Within HSE06 hybrid DFT, Ba2Sr2SnS5 [P1] (ordered P1 structure with 56% unlike-atom pairs) is found to have a calculated energy band gap of 2.4 eV.

Within PBEsol+SOC, EuAgSF [P4/nmm] is found to have a maximum spin magnetic moment on a single atom of 6.521 Bohr magnetons and a maximum magnitude of the site-projected orbital moment of 0.326 Bohr magnetons.

Within N12, tetragonal SrSnO3 [I4/mcm] (+3% biaxial strain in the (001) plane, other dimensions held) is found to have an E_strained − E_unstrained of 21.98 meV/atom and a mean biaxial stress (tension positive) of 8.814 GPa.

HgMg7S6Se2 [P3m1] was studied in DFT-LDA, where its calculated minimum direct band gap equals 1.214 eV.

Within r2SCAN meta-GGA, cadmium cyanamide [R-3m] ((0001) biaxial strain, ε = -2.4%) is found to have an E_strained − E_unstrained of 7.168 meV/atom and a mean biaxial stress (tension positive) of -3.440 GPa.

zinc metasilicate [R32] ((0001) biaxial strain, ε = -0.5%) was studied in PBEsol+D3 (remark: doubtful), where its hole effective mass mh* harmonically averaged over directions equals 1.275 m_e.

Within GFN1-xTB (tight binding), ordered Ga0.5Al0.5As [R3m] is found to have a volume per atom of 23 Å^3/atom.

defect chalcopyrite manganese gallium selenide (uniaxially strained by -0.5% along [001]) was studied in GGA-PBEsol, where its volume per atom equals 24 Å^3/atom. Measurements on unstrained MnGa2Se4 (I-4) find a volume of 24.76 Å³/atom (diffraction).